- BiSeI in Pnma: r2SCAN+rVV10 a-axis length 8.795 angstrom, b-axis length 4.226 angstrom, length of lattice vector c 10.663 angstrom; vs measured: a = 8.707, b = 4.22, c = 10.584 Å (on the paper's own axes)
- C14 Fe2Sc: r2SCAN+rVV10 a-axis length 4.968 angstrom, length of lattice vector c 8.102 angstrom; vs measured: a = 4.974, c = 8.135 Å (300 K, powder XRD)
- delafossite CrCuO2: PBE+D3 a-axis length 2.927 angstrom, length of lattice vector c 17.340 angstrom; vs measured: a = 2.971, c = 17.074 Å (powder, 295 K, XRD)
- Ni2HfGa in Fm-3m: GGA-PBE a-axis length 6.087 angstrom; vs measured: a = 6.045 Å (diffraction)